Computed values

We ran WC on ordered K₀.₅Rb₁.₅PtH₂ (P4̄m2, #115) and found that its volume is 25.3 Å³ per atom.
We ran PET-MAD-S 1.6 (machine-learned potential) on CdTe (P4₂/mnm, #136) and found that its volume is 37.0 Å³ per atom. As measured, CdTe (F-43m) has a volume of 34.01 Å³/atom (diffraction).
When YCaTeSe (Cm, #8) is calculated with PBEsol, the volume is 26.5 Å³ per atom.
We ran HSE06 on AlVO₃ (R3̄, #148) and found that its volume is 9.3 Å³ per atom.
We ran r2SCAN on Al₄GaInP₂Sb₄ (Cm, #8) and found that its volume is 27.0 Å³ per atom.
When ordered Cd₀.₅Mg₀.₅S₀.₂₅Te₀.₇₅ (Pmm2, #25) is calculated with PET-OMAD-S (machine-learned potential), the volume is 30.9 Å³ per atom.
When Hf3SnO8 (P-43m) is calculated with PBEsol, the volume is 11.0 Å³ per atom.
We ran r2SCAN on InLiSe₂ (R3̄m, #166) and found that its volume is 21.6 Å³ per atom.
We ran r2SCAN on GeSiCSn (R3m, #160) and found that its volume is 18.5 Å³ per atom.
We ran PET-OMat-S (machine-learned potential) on GaMgPt₂ (P4/mmm, #123) and found that its volume is 15.6 Å³ per atom.
When Co2RhNi3Zn6 (Immm) is calculated with PBEsol, the volume is 11.7 Å³ per atom.
When Mo₂WSi₆ (C222, #21) is calculated with mBEEF, the volume is 13.1 Å³ per atom.